DFT results

In3Al4Sb7 (R3m) by DFT-r2SCAN (remark: without LO-TO splitting) → ω_max(Γ) 324 cm-1
Cd3ZnSe4 (Cm, no. 8) by DFT-PBEsol → bulk modulus B 54 GPa
LaRu2Si2N (I4/mmm, no. 139) by DFT-HSE06 → volume per atom 15.8 Å3/atom
Y4Sc2WO12 (P1, no. 1) by vdW-DF2 → formation enthalpy -3.73 eV/atom
CsAgF2 (R-3m, no. 166) by DFT (LDA) → volume per atom 26.2 Å3/atom
Cd3Mn3Se4Te2 (P3m1), on the lattice of Mg3Mn3Se4Te2 by PBEsol+DMFT → calculated bandgap energy 0.70 eV
V3Fe (Pm-3n, no. 223), -0.75% biaxial strain in the (001) plane by DFT-r2SCAN → ρ 7.125 g cm⁻³, average nearest-neighbor distance ⟨d_NN⟩ 2.365 Å, shortest bond length from V to its first coordination sphere 2.290 Å, d_max from V to its first coordination shell 2.828 Å, out-of-plane strain ε_⊥ for the (001) orientation 0.465 %
Ba2LuAsO6 (Fm-3m) by DFT-PBEsol → Voigt–Reuss–Hill shear modulus 95.90 GPa, E_Hill 238.6 GPa, C11 286.8 GPa, C12 89.54 GPa, C44 94.14 GPa
FeGe2 (I4/mcm, no. 140) by rMGGAC → net spin moment 0.60 μ_B/atom
In4N2PSb (P3m1), -3% biaxial strain in the (0001) plane, other dimensions held by HSEsol → average in-plane stress (σ_xx + σ_yy)/2 (tensile > 0) -6.218 GPa
Sc4Pd3PtZn2 (Cm, no. 8) by DFT-PBEsol → longitudinal sound speed in the polycrystalline material 4.745 km/s, transverse acoustic velocity v_T in polycrystalline form 2.264 km/s, Debye temperature Θ_D from the average sound velocity 291.5 K
BaIrRhB2 (I-4m2) by LDA (VWN) → DOS within ~0.2 eV of E_F 0.243 states/eV per atom
La2CuAl3 (Cm, no. 8) by rev-vdW-DF2 → volume per atom 22.9 Å3/atom
SbBN2 (P-4m2) by PET-MAD-S 1.6 (machine-learned potential) → volume per atom 10.3 Å3/atom
AgCu4 (I4/m) by AM05 → DOS within ~0.2 eV of E_F 0.292 states/eV per atom
GaOCl (Pmmn, no. 59) by SCAN+rVV10 → volume per atom 15.9 Å3/atom
PtS2 (R-3m), -3.6% biaxial strain in the (0001) plane by r²SCAN+D3(BJ) → volume per atom 18.7 Å3/atom [measured: unstrained PtS2 (P-3m1): volume 18.26 Å³/atom (diffraction)]
BeZn2Te3 (P3m1, no. 156), at 0.5 GPa by HSEsol → calculated bandgap energy 2.62 eV
CdSm2Y (P4mm, no. 99) by PET-OMat-S (machine-learned potential) → wavenumber of the lowest-lying optical phonon at the Brillouin zone centre (negative if imaginary) 74.42 cm-1
Li2Zn3 (P-3m1) by r²SCAN+SOC → volume per atom 15.7 Å3/atom
Ga2AlNP2 (Imm2, no. 44), -2% biaxial strain in the (001) plane by DFT-HSE06 → calculated minimum vertical band gap 0.987 eV
ZrV4W (F-43m, no. 216), at 9 GPa by OFR2 → DOS within ~0.2 eV of E_F 1.367 states/eV per atom
CdCuGe2P4 (I-4, no. 82) by DFT-PBEsol → calculated bandgap energy 0.00 eV
Ca2Os2SiGeC (Cm, no. 8) by DFT-HSE06 → formation enthalpy -0.47 eV/atom